Calculated properties

BaLiTeF (P4/nmm, #129); LDA; density 5.282 g/cm³; mean distance to the nearest neighbour 2.669 Å; lattice constant a 4.414 Å; lattice constant c 9.388 Å; mean distance from the Li site to its 4 nearest neighbours 2.737 Å
NbSi₅C₅Sn (Pm, #6); PBEsol; density 4.207 g/cm³; mean distance to the nearest neighbour 1.909 Å; lattice constant a 5.342 Å; lattice constant b 3.085 Å; lattice constant c 9.891 Å; β of the conventional cell 93.81 °
Ba₃SrTa₂O₉ (P3̄m1, #164); PBEsol; density 7.219 g/cm³; mean distance to the nearest neighbour 2.171 Å; lattice constant a 5.913 Å; lattice constant c 7.639 Å; mean distance from the Ta site to its 6 nearest neighbours 2.012 Å [observed: a = 5.95, c = 7.47 Å (powder)]
PbBi2ZrO6 (Pmm2); r2SCAN; density 7.691 g/cm³; mean distance to the nearest neighbour 2.142 Å; lattice constant a 3.726 Å; lattice constant b 7.888 Å; lattice constant c 5.967 Å; mean distance from the Zr site to its first shell of neighbours 1.876 Å
L12 TaRh3 (Pm-3m); PBEsol; density 14.29 g/cm³; mean distance to the nearest neighbour 2.720 Å; lattice constant a 3.846 Å; mean distance from the Ta site to its 12 nearest neighbours 2.720 Å [observed: a = 3.86 Å]
delta′-NbN (P6₃/mmc, #194); PBEsol; density 8.516 g/cm³; mean distance to the nearest neighbour 2.193 Å; lattice constant a 2.957 Å; lattice constant c 5.506 Å; mean distance from the Nb site to its 6 nearest neighbours 2.193 Å [observed: a = 2.968, c = 5.535 Å (δ', anti-NiAs type, nominal formula, NbNx); NbN (phase not stated): density = 8.4 g/cm³ (298 K)]
LiBiO₂ (P4mm, #99); rev-vdW-DF2; density 7.291 g/cm³; mean distance to the nearest neighbour 2.058 Å; lattice constant a 3.952 Å; lattice constant c 3.615 Å; mean distance from the Bi site to its 4 nearest neighbours 2.244 Å
Mg₂HgZnO₄ (P4mm, #99); PBE; density 6.666 g/cm³; mean distance to the nearest neighbour 2.077 Å; lattice constant a 3.011 Å; lattice constant c 10.40 Å; mean distance from the Hg site to its 6 nearest neighbours 2.460 Å
AgCrMn₃O₈ (C2/m, #12); PBEsol; density 4.754 g/cm³; mean distance to the nearest neighbour 1.934 Å; lattice constant a 9.754 Å; lattice constant b 5.713 Å; lattice constant c 5.712 Å; β of the conventional cell 96.60 °
La₂FeTiO₆ (P4/mmm, #123); PBE (remark: doubtful: the cells may be in different spin or electronic states, so their differences needn't come from the stated change); density 6.641 g/cm³; mean distance to the nearest neighbour 2.107 Å; lattice constant a 5.521 Å; lattice constant c 3.917 Å
Ba3AlPO7 (P63mc); r2SCAN; density 4.566 g/cm³; mean distance to the nearest neighbour 1.851 Å; lattice constant a 5.846 Å; lattice constant c 14.30 Å; mean distance from the Al site to its 3 nearest neighbours 1.689 Å
Cs2TlBiBr6 (Fm-3m), +0.75% biaxial strain in the (001) plane; PBE; density 4.301 g/cm³; mean distance to the nearest neighbour 3.190 Å; shortest distance from Cs to its first shell of neighbours 4.288 Å; longest distance from Cs to its first shell of neighbours 4.308 Å; strain normal to the (001) plane -0.204 %
ZnCdHgSe₃ (P3m1, #156); r2SCAN; density 6.320 g/cm³; mean distance to the nearest neighbour 2.558 Å; lattice constant a 4.224 Å; lattice constant c 10.46 Å; mean distance from the Zn site to its 4 nearest neighbours 2.515 Å
Ga3B3N5Sb (P3m1); rev-vdW-DF2; density 4.751 g/cm³; mean distance to the nearest neighbour 1.852 Å; lattice constant a 2.931 Å; lattice constant c 20.36 Å; mean distance from the Sb site to its 3 nearest neighbours 2.375 Å
PbCdI₄ (P4/mmm, #123); PBE; density 5.761 g/cm³; mean distance to the nearest neighbour 3.357 Å; lattice constant a 5.509 Å; lattice constant c 7.856 Å; mean distance from the I site to its 10 nearest neighbours 3.697 Å
CSi₃O₈ (C2/m, #12); r2SCAN; density 4.063 g/cm³; mean distance to the nearest neighbour 1.647 Å; lattice constant b 5.090 Å; lattice constant c 4.212 Å; β of the conventional cell 91.88 °; mean distance from the C site to its 6 nearest neighbours 1.700 Å
LaVTaO₆ (P312, #149); PBE; density 6.332 g/cm³; mean distance to the nearest neighbour 2.013 Å; lattice constant a 5.203 Å; lattice constant c 5.221 Å; mean distance from the V site to its 6 nearest neighbours 1.951 Å
SnAl₇ (P4/mmm, #123); PBEsol; density 3.624 g/cm³; mean distance to the nearest neighbour 2.854 Å; lattice constant a 5.966 Å; lattice constant c 3.959 Å; mean distance from the Sn site to its 12 nearest neighbours 2.977 Å
AlGa₂PAs₂ (Imm2, #44); PBE; density 4.236 g/cm³; mean distance to the nearest neighbour 2.423 Å; lattice constant a 4.007 Å; lattice constant b 12.01 Å; lattice constant c 5.655 Å; mean distance from the Al site to its 4 nearest neighbours 2.441 Å
ZnAuAg2 (Pmm2); PBE; density 11.62 g/cm³; mean distance to the nearest neighbour 2.848 Å; lattice constant a 2.944 Å; lattice constant b 4.637 Å; lattice constant c 5.003 Å; mean distance from the Zn site to its 12 nearest neighbours 2.887 Å
TaZrW₂ (P2/m, #10); PBEsol; density 15.43 g/cm³; mean distance to the nearest neighbour 2.792 Å; lattice constant a 2.822 Å; lattice constant b 4.555 Å; lattice constant c 5.430 Å; β of the conventional cell 99.36 °
Ag₂Au₂OSe (Amm2, #38); PBE; density 8.879 g/cm³; mean distance to the nearest neighbour 2.263 Å; lattice constant a 7.765 Å; lattice constant b 4.055 Å; lattice constant c 8.372 Å; mean distance from the O site to its 4 nearest neighbours 2.143 Å
Hf3Co3GeSi2 (P-62m); PBE; density 10.53 g/cm³; mean distance to the nearest neighbour 2.515 Å; lattice constant a 6.296 Å; lattice constant c 3.865 Å; mean distance from the Hf site to its 7 nearest neighbours 2.723 Å
Y₂TiAlO₆ (P4/mmm, #123); PBE; density 5.247 g/cm³; mean distance to the nearest neighbour 2.027 Å; lattice constant a 3.806 Å; lattice constant c 7.615 Å; mean distance from the Y site to its 12 nearest neighbours 2.692 Å
Mg₂HgSn₂S₅ (I4/mmm, #139); PBE; density 4.940 g/cm³; mean distance to the nearest neighbour 2.639 Å; lattice constant a 3.914 Å; lattice constant c 28.39 Å; mean distance from the Hg site to its 6 nearest neighbours 2.933 Å
Pb₃ZnSnS₅ (I4mm, #107); PBEsol; density 6.684 g/cm³; mean distance to the nearest neighbour 2.586 Å; lattice constant a 4.106 Å; lattice constant c 28.47 Å; mean distance from the Zn site to its 6 nearest neighbours 2.710 Å
InGaNAs (R3m, #160); PBEsol; density 6.038 g/cm³; mean distance to the nearest neighbour 2.241 Å; lattice constant a 3.641 Å; lattice constant c 19.65 Å; mean distance from the N site to its 4 nearest neighbours 2.154 Å
Ba2FeTaO6 (P4/mmm); PBEsol; density 7.607 g/cm³; mean distance to the nearest neighbour 2.139 Å; lattice constant a 3.994 Å; lattice constant c 8.312 Å; mean distance from the Ba site to its 12 nearest neighbours 2.870 Å
MgHfNb₂ (Pmm2, #25), at 8 GPa; PBEsol; density 8.996 g/cm³
rock salt SiC (Fm3̄m, #225); PBEsol; density 4.066 g/cm³; mean distance to the nearest neighbour 2.016 Å; lattice constant a 4.031 Å; shortest distance from Si to another atom 2.016 Å [observed: SiC (4H, P63mc): density = 3.2 g/cm³]
Cd₃Sn₅Se₈ (Fmm2, #42); rev-vdW-DF2; density 5.946 g/cm³; mean distance to the nearest neighbour 2.778 Å; lattice constant a 14.81 Å; lattice constant b 14.88 Å; lattice constant c 7.923 Å; mean distance from the Se site to its 4 nearest neighbours 2.857 Å
GaAlO₃ (R32, #155); PBE; density 5.111 g/cm³; mean distance to the nearest neighbour 1.913 Å; lattice constant a 4.937 Å; lattice constant c 13.36 Å; mean distance from the Ga site to its 6 nearest neighbours 2.020 Å